When orthorhombic SiS2 (+2.4% uniaxial strain along [100]) is calculated with PBEsol+D3, the volume is 22.9 Å³ per atom. Experiment gives unstrained SiS2 (Ibam) a volume of 24.96 Å³/atom (diffraction).
When zincblende GaSb (F-43m) (+1.5% uniaxial strain along [111]) is calculated with PET-MAD-S 1.6 (machine-learned potential), the volume is 29.2 Å³ per atom.
When fcc Ca (Fm-3m) is calculated with revPBE, the volume is 43.8 Å³ per atom. Measurements on it find a volume of 43.93 Å³/atom (298 K, diffraction).
When NbTa2VC4 (P4/mmm) is calculated with PBEsol, the volume is 10.5 Å³ per atom.
We ran PBEsol on Zr2Ni (I4/mcm) (at 3 GPa) and found that its volume is 17.3 Å³ per atom. Experimentally, Zr2Ni (I4/mcm) at ambient pressure has a volume of 18.47 Å³/atom (diffraction).
We ran PW91 on layered LiRhO2 (R-3m) and found that its volume is 9.7 Å³ per atom.
When B1 LiCl (at 2.5 GPa) is calculated with r2SCAN+D3(BJ), the volume is 15.4 Å³ per atom. When LiCl (Fm-3m) at ambient pressure is measured, the volume is 17.00 Å³/atom (diffraction).
We ran PET-OMAD-S (machine-learned potential) on BAlN2 (P3m1) and found that its volume is 8.2 Å³ per atom.